* RhGaSe3, neutral V_Rh center in a sheet, 20 atoms/cell: HSE06 (remark: doubtful: the moment doesn't fit the electron count, so bands are partly filled on this k-mesh) theoretical widest gap near the Fermi level 0.746 eV, theoretical gap between filled and empty levels 0.352 eV, net spin moment of the cell 0.514 μB, largest spin moment on one atom 0.264 μB
* AsSeCl, freestanding sheet: HSE06 theoretical widest gap near the Fermi level 1.945 eV, theoretical gap between filled and empty levels 1.945 eV
* Ti3SeO8 [P1], N_O center (site 3 of 8), 1 of 24 replaced: HSE06 theoretical widest gap near the Fermi level 2.164 eV, theoretical gap between filled and empty levels 2.164 eV, net spin moment of the cell 1 μB, largest spin moment on one atom 0.664 μB
* BaSrCa2Sb2O [I4mm]: N12 theoretical widest gap near the Fermi level 0.424 eV, theoretical gap between filled and empty levels 0.424 eV
* CsRb3Cd2Sn2 [Pm]: B1WC theoretical widest gap near the Fermi level 0.894 eV, theoretical gap between filled and empty levels 0.894 eV
* LiNbO3-type ZnGeO3, Na_Zn center, 1 of 8 replaced: HSE06 theoretical widest gap near the Fermi level 3.341 eV, theoretical gap between filled and empty levels 0.000 eV, largest spin moment on one atom 0.096 μB
* Sc2SiO5 [I41/amd], neutral V_O center (4-fold site), 32 atoms/cell: DD-r2SCANH (remark: doubtful: the moment doesn't fit the electron count, so bands are partly filled on this k-mesh) theoretical widest gap near the Fermi level 3.417 eV, theoretical gap between filled and empty levels 0.000 eV, net spin moment of the cell 0.750 μB, largest spin moment on one atom 0.063 μB
* LiTaCoGa [F-43m], Nb_Ta center, 1 of 8 replaced: HSE06 theoretical widest gap near the Fermi level 1.550 eV, theoretical gap between filled and empty levels 1.550 eV
* W3MoSe7Te [Pm]: HSE06+D3(BJ) theoretical widest gap near the Fermi level 1.101 eV, theoretical gap between filled and empty levels 1.101 eV
* CuSiO3 [Pmma]: optB88-vdW+U (remark: not the ground state; doubtful) theoretical widest gap near the Fermi level 1.586 eV; vs expt.: CuSiO3 (dehydrated dioptase, R-3): band gap = 3.52 eV (powder, 300 K, UV-VIS reflectance)
* Al2SSe2 [I41md], Sb_S center, 1 of 6 replaced: DD-PBE0 (remark: doubtful) theoretical widest gap near the Fermi level 2.081 eV
* Rb2LiInF6 [Fm-3m], Ca_Rb center, 1 of 8 replaced: DD-r2SCANH theoretical widest gap near the Fermi level 6.035 eV, theoretical gap between filled and empty levels 4.232 eV, net spin moment of the cell 1 μB, largest spin moment on one atom 0.220 μB
* Ga2Se2Te [I41md], S_Se center, 1 of 12 replaced: DSH theoretical widest gap near the Fermi level 3.046 eV, theoretical gap between filled and empty levels 3.046 eV
* Li2O [Pnma]: r2SCAN+SOC theoretical widest gap near the Fermi level 6.575 eV, theoretical gap between filled and empty levels 6.575 eV; vs expt.: Li2O (Fm-3m): band gap = 8.0 eV (single crystal)
* KCuH2 [I-42d], Zn_Cu center, 1 of 8 replaced: LDA (VWN) theoretical widest gap near the Fermi level 1.804 eV, theoretical gap between filled and empty levels 0.000 eV
* Ag2Ga2SSe3 [C2], In substituting for Ga, 1 in 8: DD-RSH-CAM theoretical widest gap near the Fermi level 2.006 eV, theoretical gap between filled and empty levels 2.006 eV
* monoclinic LaTaO4: r2SCAN theoretical widest gap near the Fermi level 3.933 eV, theoretical gap between filled and empty levels 3.933 eV
* Cd2Zn2SSe3 [P3m1], Bi_Se center (next to 4 Zn), 1 of 12 replaced: DD-r2SCANH (remark: doubtful: the k-mesh, or the interpolation on it, may be too coarse) theoretical widest gap near the Fermi level 0.915 eV
* ZrPt2S3Se3 [P3m1], Te_Se center (site 2 of 3), 1 of 12 replaced: HSE06+D3(BJ) theoretical widest gap near the Fermi level 0.303 eV, theoretical gap between filled and empty levels 0.303 eV
* Hf2SnSSe5 [P3m1], Al_Sn center, 1 of 4 replaced: HSE06+D3(BJ) (remark: doubtful) theoretical widest gap near the Fermi level 0.841 eV, net spin moment of the cell 1 μB
* Zn7S3Te4 [Imm2], neutral V_S center (site 2 of 2), 28 atoms/cell: WC theoretical widest gap near the Fermi level 1.005 eV, theoretical gap between filled and empty levels 1.005 eV
* Ga4Al2P3Sb3 [Pm]: HSE06 theoretical widest gap near the Fermi level 0.450 eV, theoretical gap between filled and empty levels 0.450 eV
* hexagonal-diamond Ge [P63/mmc], Fe_Ge center, 1 of 48 replaced: vdW-DF-cx theoretical widest gap near the Fermi level 0.343 eV, theoretical gap between filled and empty levels 0.343 eV
* SiS2 [P21/c], Zn_Si center, 1 of 12 replaced: HISS theoretical widest gap near the Fermi level 3.153 eV, theoretical gap between filled and empty levels 0.602 eV, net spin moment of the cell 2 μB, largest spin moment on one atom 0.399 μB
* Sr2MgSO6 [Fm-3m], Ag_Mg center, 1 of 4 replaced: rSCAN theoretical widest gap near the Fermi level 2.747 eV, theoretical gap between filled and empty levels 0.000 eV
* Al2Si2O7 [P21/c], neutral Si_Al center, 44 atoms/cell: r2SCANh theoretical widest gap near the Fermi level 3.010 eV, theoretical gap between filled and empty levels 2.540 eV, net spin moment of the cell 1 μB, largest spin moment on one atom 0.189 μB
* Rb3RhF6 [P-1], Ti_Rh center, 1 of 4 replaced: LDA+U theoretical widest gap near the Fermi level 0.866 eV, theoretical gap between filled and empty levels 0.866 eV
* CdSiN2 [I-42d], B substituting for Si, 1 in 8: LDA (remark: doubtful: the moment doesn't fit the electron count, so bands are partly filled on this k-mesh) theoretical widest gap near the Fermi level 1.736 eV, theoretical gap between filled and empty levels 0.000 eV
* MgSiO3 post-perovskite, Lu_Mg center, 1 of 6 replaced: mBJ theoretical widest gap near the Fermi level 6.024 eV, theoretical gap between filled and empty levels 0.000 eV; vs expt.: undoped MgSiO3 (enstatite, Pbca): band gap = 8.8 eV (300 K, normal-incidence specular reflectance)
* double perovskite Ca2OsInO6, neutral V_O center (next to 1 Os), 40 atoms/cell: HSE06 (remark: not the ground state) theoretical widest gap near the Fermi level 1.764 eV, theoretical gap between filled and empty levels 1.764 eV, net spin moment of the cell 12 μB, largest spin moment on one atom 1.700 μB
* KFeO2 [I-42d], Mn_Fe center, 1 of 8 replaced: GW (G0W0 from HSE06) theoretical widest gap near the Fermi level 4.500 eV, theoretical gap between filled and empty levels 4.500 eV
* Ba2CaPd3O6 [Fmmm]: N12 theoretical widest gap near the Fermi level 1.396 eV, theoretical gap between filled and empty levels 1.396 eV